Formula	Space group	System	lab value	Theory	Result
La3Au3Bi4	I-43d, no. 220	-	-	r2SCAN+rVV10 with HSE06 band edges	p-type pinning level above the valence band edge -0.37 eV; n-type doping limit below the CBM -0.31 eV
CaNb2O6	Pbcn, no. 60	-	formation enthalpy = -3.068 eV/atom (powder, 298.15 K)	r²SCAN	ΔEf -3.13 eV atom⁻¹
YSc3O6	Ia-3	Zr on Y's site	-	HSE06	zero-phonon line energy E_ZPL for capture of a hole by the defect with charge 0 5.06 eV; dFC (hole capture, initial charge state 0) 1.01 eV; average phonon energy for hole capture in charge state 0 70 meV; lower-bound Huang-Rhys factor for capture of a hole by the defect with charge 0 14.4; classical energy barrier for hole capture by multiphonon emission at charge 0 4.09 eV; free-to-bound emission peak (radiative hole capture, initial q = 0) 4.06 eV
In3AlSb4	P-43m	Mg on In's site, in the growth that favours it most	-	r2SCAN+rVV10 with HSE06 band edges	E_form at the VBM (q = 0) 0.70 eV; E_form at the VBM (q = -1) 0.72 eV